compound & space group & case & method & remark & result & observed \\
\hline
hexagonal GaTe & P63/mmc & -2.4% uniaxial strain along [1-100] & rVV10 & - & volume 31 Å³ per atom & unstrained GaTe (C2/m): volume 29.94 Å³/atom (diffraction) \\
Al4NAs3 & Amm2, #38 & - & SevenNet-l3i5 (machine-learned potential) & - & volume 20 Å³ per atom & - \\
intermetallic TiFeCo3Au & R3m, #160 & - & r2SCAN+rVV10 & doubtful & formation energy -0.2 eV per atom & - \\
MnAu2 & I4/mmm & on the lattice of TiAu2 & HSE06 & - & density of states within about 0.2 eV of the Fermi level 0.304 states/eV per atom; spin polarisation near the Fermi level -22.90 %; largest spin moment on one atom 4.412 μB & unstrained MnAu2 (tetragonal, I4/mmm): ordered moment 3.04 μB (for Mn, 290 K) \\